{"compound": "zinc aluminum selenide", "space_group": "I4_1/amd, no. 141", "method": "MN12-SX", "calculated max. energy gap near EF [eV]": 2.631, "calculated occupied-unoccupied gap [eV]": 2.631, "measured": "ZnAl2Se4 (I-4): band gap 3.5 eV (single crystal, 298 K)"}
{"compound": "Ge2SnSiO8", "space_group": "P-1, no. 2", "method": "r2SCAN", "crystal density [g/cm3]": 6.062, "mean nearest-neighbour (NN) spacing [Å]": 1.841, "a [Å]": 4.461, "cell parameter along the b axis [Å]": 5.292, "length of lattice vector c [Å]": 5.294, "average distance between Si and its 6 nearest neighbours [Å]": 1.815}
{"compound": "BaH2I2O7", "space_group": "C2/c, no. 15", "system": "S-on-O substitution (site 4 of 4), substituted fraction x = 1/14", "method": "PBEsol", "calculated max. energy gap near EF [eV]": 2.661, "calculated occupied-unoccupied gap [eV]": 2.661}
{"compound": "alpha-vanadium pentoxide", "space_group": "Pmmn, no. 59", "system": "Ga-on-vanadium substitution, substituted fraction x = 1/8", "method": "PBEsol", "remark": "doubtful", "calculated max. energy gap near EF [eV]": 0.713, "measured": "undoped V2O5 (orthorhombic, Pmmn): optical gap 2.2 eV (single crystal, optical absorption edge)"}
{"compound": "LaYP2", "space_group": "R-3m, no. 166", "system": "Se-on-P substitution, 7.14% Se doping", "method": "HSE06", "density of states within about 0.4 eV of the Fermi energy [states/eV per atom]": 0.108}
{"compound": "Ir3RhIn4", "space_group": "I4/mmm, no. 139", "system": "(100) face, thickness t = 4.6 Å", "method": "HSE06", "remark": "doubtful: it includes the strain energy of another functional's geometry", "surface formation energy [J m-2]": 1.43}
{"compound": "Zr4CoPt", "space_group": "P4/mcc, no. 124", "system": "(101) face, thickness t = 6.2 Å", "method": "HSE06", "calculated band gap [eV]": 0.00}
{"compound": "Ca3Mn2O7", "space_group": "Cmc2_1, no. 36", "method": "HSE06", "remark": "not the ground state", "calculated max. energy gap near EF [eV]": 1.873, "calculated occupied-unoccupied gap [eV]": 1.873, "max. atomic spin moment ms [μ_B]": 2.694, "measured": "band gap 1.29 eV (polycrystal, 295 K, diffuse reflectance)"}
{"compound": "In2Ga3N5", "space_group": "I-4m2, no. 119", "system": "P-on-N substitution (site 2 of 3), substituted fraction x = 1/25", "method": "r2SCAN", "a [Å]": 3.331, "length of lattice vector c [Å]": 23.86, "mean distance between the dopant and its 4 nearest neighbours [Å]": 2.327, "per-atom volume change ΔV/V0 [%]": 2.288}
{"compound": "Fe4Co3NiB4", "space_group": "Amm2, no. 38", "system": "neutral Fe monovacancy (site 2 of 3), cell size N_atoms = 36", "method": "BEEF-vdW", "density of states within about 0.4 eV of the Fermi energy [states/eV per atom]": 0.855, "spin polarization ratio near the Fermi energy [%]": -40.00, "cell spin magnetic moment [μ_B]": 31.84, "max. atomic spin moment ms [μ_B]": 2.358}
{"compound": "Mo3Pd13", "space_group": "Amm2, no. 38", "system": "Pt-on-Pd substitution (site 1 of 7), substituted fraction x = 1/26", "method": "PBEsol", "density of states within about 0.4 eV of the Fermi energy [states/eV per atom]": 0.910}
{"compound": "Pt2Ni5", "space_group": "I4/mmm, no. 139", "method": "PBEsol", "a [Å]": 2.636, "length of lattice vector c [Å]": 23.91, "crystal density [g/cm3]": 13.67, "mean nearest-neighbour (NN) spacing [Å]": 2.476, "shortest interatomic distance [Å]": 2.428}
{"compound": "RuPt2", "space_group": "I4/mmm, no. 139", "system": "(001) face, thickness t = 5.8 Å", "method": "WC", "remark": "doubtful", "density of states within about 0.2 eV of the Fermi energy [states/eV per atom]": 1.425}
{"compound": "wolframite-type zinc tungstate", "system": "B-on-Zn substitution, substituted fraction x = 1/4", "method": "HSE06", "mean distance between the dopant and its 6 nearest neighbours [Å]": 2.112, "per-atom volume change ΔV/V0 [%]": 8.869}
{"compound": "TaWSSe3", "space_group": "P-6m2, no. 187", "system": "Nb-on-Ta substitution, substituted fraction x = 1/6", "method": "optB88-vdW", "density of states within about 0.4 eV of the Fermi energy [states/eV per atom]": 0.413}
{"compound": "hafnium disulfide", "space_group": "Fd-3m, no. 227", "system": "(001) face, thickness t = 10.2 Å", "method": "PBEsol", "ionisation energy [eV]": 5.85}
{"compound": "Zn8S3Se2Te3", "space_group": "Pm, no. 6", "system": "P-on-S substitution (site 2 of 3), substituted fraction x = 1/6", "method": "HLE16", "calculated max. energy gap near EF [eV]": 2.246, "calculated occupied-unoccupied gap [eV]": 0.000}
{"compound": "RbGeF2Cl", "space_group": "P21/m", "system": "(010) surface, 18.0 Å film", "method": "SG4", "remark": "doubtful: it includes the strain energy of another functional's geometry", "surface formation energy [J m-2]": 0.10}
{"compound": "MgHf4InN2", "space_group": "P-6m2, no. 187", "system": "(11-20) face, thickness t = 4.8 Å", "method": "HSE06", "remark": "doubtful: it includes the strain energy of another functional's geometry", "surface formation energy [J m-2]": 1.83}
{"compound": "Zr3TiSe8", "space_group": "R-3m", "system": "sheet, 2 layers", "method": "HISS", "calculated band gap [eV]": 1.04}
{"compound": "Sn2HgBi2", "space_group": "P-1", "system": "(100) surface, 17.6 Å film", "method": "HSE06", "density of states within about 0.2 eV of the Fermi energy [states/eV per atom]": 0.401}
{"compound": "Y6Zn5Sn", "space_group": "Immm, no. 71", "system": "Sc-on-Y substitution (next to 1 Sn, 6 Y and 7 Zn), 8.33% Sc doping", "method": "PBEsol", "density of states within about 0.4 eV of the Fermi energy [states/eV per atom]": 0.763}
{"compound": "SrPtZn", "space_group": "P4/nmm, no. 129", "system": "(100) face, thickness t = 10.8 Å", "method": "r2SCAN", "surface formation energy [J m-2]": 0.89}
{"compound": "Ga2NAs", "space_group": "R3m, no. 160", "system": "neutral As monovacancy, 28-atom supercell, elemental reference states", "method": "LDA", "remark": "doubtful: it includes the strain energy of another functional's geometry", "formation energy E_f [eV]": 0.40}